First-principles data

formula & space group & system & theory & remark & result & measured \\
\hline
Hf3Si3N8 & No. 146 & - & r2SCAN & - & calculated band gap 3.22 eV & - \\
zinc-blende GaP & F-43m & (110) surface, 11.7 Å film & PBE+D3 & - & ionization energy 5.17 eV & ionisation energy = 6.01 eV ((110) face) \\
Ta6CN2 & No. 149 & - & PBE & - & density of states within about 0.4 eV of the Fermi level 0.315 states/eV per atom; shear modulus (Hill average) 152.2 GPa; Young's modulus (Hill average) 386.5 GPa; highest zone-centre vibration of the computed cell 675.8 cm⁻¹; energy of mixing from Ta2N and Ta2C in the P-31m structure -28.75 meV/atom & - \\
Hg2ZnTe3 & No. 5 & neutral interstitial lithium, 24-atom cell, from the pure elements & PBEsol & - & defect formation energy -0.60 eV & - \\
PtNi3Si4 & No. 38 & - & PBEsol & - & density of states within about 0.4 eV of the Fermi level 0.276 states/eV per atom & - \\
Sn3S4TeSe & No. 156 & - & PBE+D3 & - & energy of formation -0.33 eV/atom & - \\
TiSiO4 & C2 & N substituting for O (site 1 of 2), under +0.5% of biaxial strain in the (110) plane ({100} on the underlying cubic axes), 6.25% N & PBE & - & lattice constant a 7.958 Å; lattice constant b 7.991 Å; lattice constant c 5.627 Å; mean distance from the doped site to its 2 nearest neighbours 1.798 Å; change in volume per atom 0.840 % & - \\
HfZrTi2O8 & No. 3 & - & PBE & - & density 5.891 g/cm³; mean distance to the nearest neighbour 1.923 Å; lattice constant a 4.798 Å; lattice constant b 5.720 Å; lattice constant c 5.068 Å; β of the conventional cell 90.19 ° & - \\
Fe2AsCl & - & sheet & WC & - & density of states within about 0.4 eV of the Fermi level 0.477 states/eV per atom; spin polarisation near the Fermi level 26.30 %; largest spin moment on one atom 2.359 μB & - \\
Co2Cu & No. 12 & - & MACE-MPA-0 (machine-learned potential) & - & energy of formation 0.12 eV/atom & - \\
Ta2O5 & Pmmn & (010) surface, 19.7 Å film & r2SCAN & - & calculated band gap 1.55 eV & bulk Ta2O5 (phase not stated): band gap = 4.1 eV (approximate value) \\
ordered NiS0.5Te0.5 & No. 160 & - & MACE-MPA-0 (machine-learned potential) & doubtful: it includes the strain energy of another functional's geometry & energy of formation -0.14 eV/atom & - \\
ordered WS1.25Se0.75 & No. 6 & vanadium on the tungsten site (site 3 of 4), 12.5% V & PBE+D3(BJ) & doubtful: the moment doesn't fit the electron count, so bands are partly filled on this k-mesh & net spin moment of the cell 0.658 μB; largest spin moment on one atom 0.291 μB & - \\
HfMo2Nb2C5 & No. 44 & - & PBE & - & calculated band gap 0.00 eV & - \\
HfGe5N4O6 & No. 8 & - & r2SCAN+rVV10 & doubtful: the cell and its end members may not have kept one structure & energy of mixing from Hf3N2O3 and Ge3N2O3 in the Cmcm structure 70.43 meV/atom & - \\
ZnGa2P2I2 & - & atomically thin sheet & PBE & - & mean in-plane Young's modulus of the sheet 20.01 N/m & - \\
HfTi2N2O & No. 107 & (110) slab, 6.5 Å film & SevenNet-0 (machine-learned potential) & - & surface energy 1.18 J/m2 & - \\
Mo2RuCo & No. 123 & neutral ruthenium on the molybdenum site, 32-atom cell, from the pure elements & PBEsol & - & defect formation energy -0.03 eV & - \\
arsenic telluride & No. 12 & atomically thin sheet, 1 layer & PBE+D3(BJ) & - & electron affinity 4.06 eV & - \\
VWN2 & No. 44 & (100) slab, 7.0 Å film & BLYP & - & density of states within about 0.2 eV of the Fermi level 0.539 states/eV per atom & - \\
CdHgSTe & No. 160 & (11-20) slab, 6.5 Å film & HSE06 & - & calculated smallest direct gap 1.792 eV & - \\
ordered W0.5Mo0.5Se2 & No. 59 & atomically thin sheet, 1 layer & r2SCAN+D3(BJ)-ATM & - & cleavage energy 0.32 J/m2 & - \\
CsRbAgInCl6 & F-43m & - & PET-OMat-S (machine-learned potential) & - & shear modulus (Hill average) 8.88 GPa; Young's modulus (Hill average) 23.81 GPa; highest zone-centre vibration of the computed cell 259.5 cm⁻¹; Poisson's ratio (Hill average) 0.340; longitudinal speed of sound in a polycrystal 3.175 km/s; transverse speed of sound in a polycrystal 1.563 km/s & - \\
SnSiGe2 & Pm & Co substituting for Si (site 1 of 3), 1 in 6 & vdW-DF-C09 & - & density of states within about 0.4 eV of the Fermi level 0.254 states/eV per atom & - \\